Compound, Space group, System, Theory, Remark, Result, experiment
manganese phosphorus triselenide, #148, "two-dimensional structure, 2-layer stack", DFT (LDA), not the ground state, cleavage energy 0.19 J/m², -
face-centered cubic zinc(001), -, 5.8 Å thick film, DFT (PBEsol), -, theoretical VBM–CBM gap 0.00 eV, "bulk Zn (P63/mmc): band gap 0 eV (a metal, no gap)"
ordered WS₁.₅Te₀.₅, #156, "As atom occupying a S lattice site (As_{S}) (site 3 of 3), 1 of 12 replaced", r2SCAN+rVV10, doubtful: it includes the strain energy of another functional's geometry, substitutional energy 1.82 eV, -
ordered Sb₂Se₀.₅S₀.₅Te₂, #6, "two-dimensional structure, 1 layer thick", optB88-vdW, doubtful, ionization potential 5.48 eV, -
NbMoSe₄, #187, "neutral antisite Mo on the Nb sublattice (Mo_{Nb}), 24-atom simulation cell, with respect to the elemental phases", PET-OMat-S (machine-learned potential), doubtful: it includes the strain energy of another functional's geometry, defect formation enthalpy ΔHf 0.46 eV, -
zirconia, #137, -, HSEsol, -, theoretical largest gap near EF 5.619 eV; theoretical occupied-unoccupied gap 5.619 eV, band gap 5.8 eV (tetragonal)
ordered Ga₀.₃₇₅Al₀.₆₂₅Sb₀.₂₅As₀.₇₅, #8, -, TPSS, doubtful: it includes the strain energy of another functional's geometry, ΔEf -0.34 eV atom⁻¹, -
Sc3CoC4, Immm, "(010) surface, 10.7 Å film", DFT (PBEsol), -, surface energy per unit area 2.65 J/m², -
Ca4In4SbAs3, R3m, -, PET-OMAD-S (machine-learned potential), -, polycrystalline shear modulus in the Voigt-Reuss-Hill approximation 30.13 GPa; isotropic Young's modulus in the Voigt–Reuss–Hill (VRH) scheme 73.42 GPa; second-order elastic constant C11 75.25 GPa; second-order elastic constant C12 24.25 GPa; second-order elastic constant C13 28.22 GPa; second-order elastic constant C33 79.90 GPa, -
ordered Hf₀.₅Zr₀.₅Se₀.₅S₂.₅, #6, -, DFT (LDA), -, effective mass of electrons 0.29 m_0, -
LuAu2In, Fm-3m, "Ga substituting for In, 1 in 8", DFT (PBE), -, electronic DOS in a window of about ±0.4 eV centered on the Fermi energy 0.371 states/eV per atom, -
ZrTa₂C₃(001), #139, 13.5 Å thick film, DFT (LDA), -, electronic DOS in a window of about ±0.2 eV centered on the Fermi energy 0.338 states/eV per atom, -
HfWCN, P3m1, "(11-20) surface, 5.9 Å film", DFT (PBEsol), -, surface energy per unit area 3.04 J/m², -
Ga₂InP₂As, #44, -, HSE06@PBE, -, theoretical VBM–CBM gap 1.51 eV, -
TaMo(100), #65, 8.0 Å thick film, DFT (PBEsol), -, surface energy per unit area 3.47 J/m², -
α-Zr, P63/mmc, "(0001) surface, 10.2 Å film", DFT (PBEsol), -, average nearest-neighbour interatomic distance 3.024 Å; film thickness t from the outermost nuclear positions 7.462 Å; smallest interatomic separation 3.024 Å, -